Computed values

NiWO4 (P2/c), spins ferromagnetic by PBE → volume per atom 10.9 Å^3/atom; vs experiment: NiWO4 (P2/c): volume = 10.65 Å³/atom (diffraction)
strontium aluminum lead oxide SrAl2PbO6 (P4/mmm) by PBEsol → calculated VBM–CBM gap 0.00 eV
hafnium tantalum niobium nitride HfTaNbN3 (Imm2), pressure: 16 GPa by PBEsol → lattice parameter along the a axis 3.061 Å, unit cell dimension b 4.339 Å, lattice constant c 9.318 Å, calculated density 13.27 g/cm3, mean nearest-neighbor separation 2.155 Å, minimum first-shell coordination distance d_min of Hf 2.144 Å
vanadium chromium oxide V3CrO8 (C2/m), (100) biaxial strain, ε∥ = +3%, ε⊥ = 0 by PBE → DOS within ~0.4 eV of EF 0.483 states/eV per atom, spin polarization around the Fermi energy 90.63 %, largest atomic spin magnetic moment 2.605 Bohr magnetons, mean biaxial stress (tension positive) 13.19 GPa
titanium rhenium selenide TiReSe4 (P-6m2), pressure: 0.5 GPa by LDA → magnetization M 0.00 μB/atom
AlB7N8 (Cmm2), -1.5% uniaxial strain along [100] by PBE+D3(BJ) → longest Al–X distance (X = first-shell neighbor) 1.695 Å, average Poisson strain 0.233 %
barium lead zirconium oxide BaPbZr2O6 (Pmm2) by MACE-MPA-0 (machine-learned potential) → G_VRH 64.73 GPa, polycrystalline Young's modulus (Hill) 167.8 GPa, νH 0.296, polycrystalline longitudinal elastic wave velocity vl 5.758 km s⁻¹, transverse wave speed cT in a polycrystalline solid 3.099 km s⁻¹, Debye temperature derived from elastic moduli 414.5 K
calcium strontium hafnium oxide CaSrHf2O6 (P4/mmm) by PBEsol → lowest Γ-point phonon frequency excluding acoustic modes (imaginary reported as negative) -138.7 cm-1
FeCo2Ni4Au (Pmm2) by r2SCAN (remark: doubtful: it includes the strain energy of another functional's geometry) → ΔHf 0.02 eV per atom
In2GaAlO6 (P-6m2), -3% biaxial strain in the (0001) plane by LDA → volume per atom 10.7 Å^3/atom
HfVSe2Te2, sheet by PBE (remark: doubtful) → work function 5.17 eV
SrAl2ZrO6 (P4/mmm) by LDA (remark: doubtful: it includes the strain energy of another functional's geometry) → ΔHf -3.32 eV per atom
Nb3WO8 (Cmmm), -2% biaxial strain in the (010) plane by PBEsol → DOS within ~0.4 eV of EF 0.421 states/eV per atom, strain energy 21.07 meV atom⁻¹, mean biaxial stress (tension positive) -14.72 GPa
lutetium silver vanadium oxide LuAgV4O12 (P-1), -0.5% (001) biaxial strain by PBEsol → strain energy 0.188 meV atom⁻¹, mean biaxial stress (tension positive) -0.381 GPa
YScAlInN4 (Cm), +2.4% uniaxial strain along [001], other dimensions held by rSCAN → electron band mass 0.46 m0
Zn5S3Te2 (R3m), -3% strain applied along the [11-20] axis by PBEsol → strain energy 5.878 meV atom⁻¹, uniaxial stress (tension positive) -2.543 GPa
vanadium molybdenum oxide V3MoO6 (R3), +0.8% (0001) biaxial strain by r2SCAN (remark: doubtful) → lattice parameter along the a axis 5.014 Å, lattice constant c 14.26 Å, calculated density 5.534 g/cm3, mean nearest-neighbor separation 1.978 Å, minimum first-shell coordination distance d_min of O 1.955 Å, longest O–X distance (X = first-shell neighbor) 2.123 Å
cesium iron sulfide CsFeS2 (Immm), -3% (001) biaxial strain by PBE → volume per atom 28.9 Å^3/atom; vs experiment: unstrained CsFeS2 (Immm): volume = 28.79 Å³/atom (diffraction)
barium strontium zirconium oxide BaSrZr2O6 (Pmm2) by SevenNet-l3i5 (machine-learned potential) (remark: without LO-TO splitting) → highest optical phonon frequency at Γ 720 cm-1
Mo3Se5S, freestanding sheet, +0.75% in-plane biaxial strain by GFN1-xTB (tight binding) → strain energy 1.099 meV atom⁻¹, mean in-plane stress (σxx + σyy)/2 (negative in compression) 0.711 N/m
SnGe3S4 (Cm) by PBEsol → volume per atom 20.3 Å^3/atom
molybdenum tungsten oxide MoWO5 (Amm2) by revPBE → DOS within ~0.2 eV of EF 0.316 states/eV per atom
TiMoCN (P3m1) by PBE → DOS within ~0.2 eV of EF 0.493 states/eV per atom, average vF 3.136 10⁵ m/s
In2SeS, sheet, +1.2% uniaxial strain along a shortest lattice vector by PBE → strain energy 0.534 meV atom⁻¹, 2D uniaxial stress σ (positive in tension) 0.584 N/m